{"formula": "rutile vanadium(IV) oxide(001) surface", "sg": "No. 136", "case": "slab thickness = 7.1 Å", "xc": "RPBE", "γ_surf [J/m²]": 1.11}
{"formula": "Zr2Au(100) surface", "sg": "No. 139", "case": "slab thickness = 8.3 Å", "xc": "r2SCAN+rVV10", "mean density of states in a window of roughly ±0.2 eV centred on E_F [states/eV per atom]": 0.974}
{"formula": "TiMoN2", "sg": "No. 25", "case": "neutral V_Ti, pure-element reservoirs, 32-atom supercell", "xc": "DFT-LDA", "remark": "doubtful: it includes the strain energy of another functional's geometry", "energy of formation [eV]": 5.95}
{"formula": "CoNi2S4", "sg": "No. 141", "case": "neutral Co_i, pure-element reservoirs, 28-atom supercell", "xc": "DFT (r2SCAN)", "remark": "doubtful: it includes the strain energy of another functional's geometry", "energy of formation [eV]": 0.77}
{"formula": "Al2AsBi", "sg": "No. 160", "xc": "DFT (PBE)", "mean atomic volume [A^3/atom]": 28.1}
{"formula": "MoPt", "case": "(100) thin film, approximately 11 Å in thickness, {0001}-oriented with respect to the parent hexagonal axes", "xc": "DFT-LDA", "workfunction [eV]": 5.40}
{"formula": "Cr3AlO4Cl4", "sg": "No. 38", "xc": "rev-vdW-DF2", "formation enthalpy [eV atom⁻¹]": -1.93}
{"formula": "C54 titanium disilicide", "sg": "No. 70", "case": "-3% biaxial strain in the (010) plane", "xc": "DFT (PBE)", "mean density of states in a window of roughly ±0.4 eV centred on E_F [states/eV per atom]": 0.348}
{"formula": "ScZnInO4", "sg": "No. 160", "case": "Al_Zn, 1 in every 4 substituted", "xc": "SevenNet-l3i5 (machine-learned potential)", "ΔE_sub [eV]": -2.77}
{"formula": "BiSbSe2Te", "sg": "No. 160", "lab value": "BiSbSe2Te (tetradymite solid solution, R-3m): band gap 0.3 eV (77 K, scanning tunneling spectroscopy)", "xc": "HSE06@PBE", "calculated band gap E_g [eV]": 0.70}
{"formula": "MgZnO2(10-10) surface", "sg": "No. 166", "case": "slab thickness = 3.5 Å", "xc": "DFT (PBE)", "⟨d_NN⟩ [angstrom]": 1.991, "slab thickness between the outermost nuclei [angstrom]": 2.341, "minimum interatomic distance [angstrom]": 1.964}
{"formula": "HfZrTiS6", "sg": "No. 146", "xc": "PET-MAD-S 1.6+D3(BJ) (machine-learned potential)", "wavenumber of the lowest-lying optical phonon at the Brillouin zone centre (negative if imaginary) [cm-1]": 66.91}
{"formula": "manganese(II) pyrovanadate (Mn2V2O7)", "sg": "No. 12", "case": "(110) surface plane, slab thickness = 10.0 Å", "xc": "MACE-MPA-0 (machine-learned potential)", "γ_surf [J/m²]": 0.46}
{"formula": "NaLiCO3", "sg": "C2/m", "xc": "DFT (r2SCAN)", "remark": "doubtful", "harmonic average of the effective mass of holes over crystal directions [m0]": 2.456}
{"formula": "Sc3InSi4O14", "sg": "No. 5", "xc": "DFT (PBEsol)", "remark": "doubtful", "harmonic average of the effective mass of holes over crystal directions [m0]": 2.916}
{"formula": "MnP-type molybdenum monoarsenide(001) surface", "sg": "No. 62", "case": "slab thickness = 6.4 Å", "xc": "PW91", "workfunction [eV]": 4.64}
{"formula": "B2 NiMn", "sg": "Pm-3m", "lab value": "a = 2.97 Å (β, cubic, powder, precipitate isolated from aged Fe-Ni-Mn martensite, X-ray diffraction)", "xc": "DFT (PBEsol)", "lattice constant a [angstrom]": 2.868, "volumetric mass density [g cm⁻³]": 7.998, "⟨d_NN⟩ [angstrom]": 2.484, "minimum interatomic distance [angstrom]": 2.484}
{"formula": "CoPt2Ni", "sg": "Pmmm", "case": "(110) surface, 8.7 Å film", "xc": "EAM (force field)", "γ_surf [J/m²]": 2.39}
{"formula": "BaTe2S", "sg": "No. 113", "xc": "DFT (PBE)", "formation enthalpy [eV atom⁻¹]": -0.92}
{"formula": "Mo3ReS8", "sg": "No. 44", "case": "neutral V_S (site 4 of 4), calculated in a cell of 24 atoms", "xc": "GFN1-xTB (tight binding)", "remark": "doubtful: it relaxed to a cell whose proportions differ from the given one's by over 8%", "mean density of states in a window of roughly ±0.4 eV centred on E_F [states/eV per atom]": 0.211}
{"formula": "Ta3NbS8", "case": "sheet", "xc": "DFT (PBE)", "remark": "doubtful", "mean density of states in a window of roughly ±0.4 eV centred on E_F [states/eV per atom]": 0.598}
{"formula": "AgCuIn4(100) surface", "sg": "No. 97", "case": "slab thickness = 10.2 Å", "xc": "DFT (PBEsol)", "⟨d_NN⟩ [angstrom]": 2.717, "slab thickness between the outermost nuclei [angstrom]": 8.773, "minimum interatomic distance [angstrom]": 2.671}
{"formula": "MoPt2-type VNi2", "xc": "DFT (PBEsol)", "mean density of states in a window of roughly ±0.2 eV centred on E_F [states/eV per atom]": 0.855, "⟨v_F⟩ [10⁵ m/s]": 3.479}
{"formula": "rubidium hexafluoroarsenate(V) (RbAsF6)", "sg": "No. 148", "case": "neutral V_F, calculated in a cell of 24 atoms", "xc": "DFT (PBEsol)", "calculated largest eigenvalue gap in the neighborhood of the Fermi level [eV]": 2.576, "calculated HOMO-LUMO energy gap ΔE_HL [eV]": 0.822}
{"formula": "In2NP", "sg": "R3m", "case": "neutral P vacancy, 28-atom cell, from the pure elements", "xc": "PET-OMat-S (machine-learned potential)", "energy of formation [eV]": 0.28}
{"formula": "ZnHg2S2Se", "sg": "No. 1", "xc": "PET-OMAD-S (machine-learned potential)", "modulus of rigidity (Hill average) [GPa]": 19.34, "Hill-averaged Young's modulus [GPa]": 52.40, "maximum zone-centre vibrational frequency of the computational cell [cm-1]": 302.3, "alloy formation enthalpy from the Cm parent compounds Hg3S2Se and Zn3S2Se [meV per atom]": 7.670}
{"formula": "Al2SeS", "sg": "No. 164", "case": "two-dimensional crystal, 3 layers thick", "xc": "RPBE+D3", "calculated E_g^dir [eV]": 2.525}
{"formula": "HfZr3O8", "sg": "No. 38", "case": "neutral V_O (site 2 of 6), pure-element reservoirs, 24-atom supercell", "xc": "MACE-MPA-0 (machine-learned potential)", "energy of formation [eV]": 5.68}
{"formula": "HfZrCN(11-20) surface", "sg": "No. 160", "case": "slab thickness = 8.1 Å", "xc": "MACE-MPA-0 (machine-learned potential)", "γ_surf [J/m²]": 2.87}
{"formula": "indium monoantimonide-I(110) surface", "case": "slab thickness = 9.4 Å", "lab value": "electron affinity 4.59 eV (single crystal, (110) face, photoelectric threshold minus gap)", "xc": "DFT (PBE)", "electron affinity χ [eV]": 3.86}
{"formula": "In5NAs4", "sg": "Cm", "case": "neutral As vacancy (site 4 of 4), 30-atom cell, from the pure elements", "xc": "DFT (r2SCAN)", "energy of formation [eV]": 2.38}
{"formula": "Mn2SbPSe6", "case": "sheet", "xc": "HSEsol", "remark": "doubtful", "workfunction [eV]": 5.72}